First-principles data

Calculations on AuTe2Cl (space group Cmcm) with DFT (r2SCAN) yield a volume per atom of 27.4 Å3/atom. As measured, AuTe2Cl (Cmcm) has a volume of 26.16 Å³/atom (diffraction).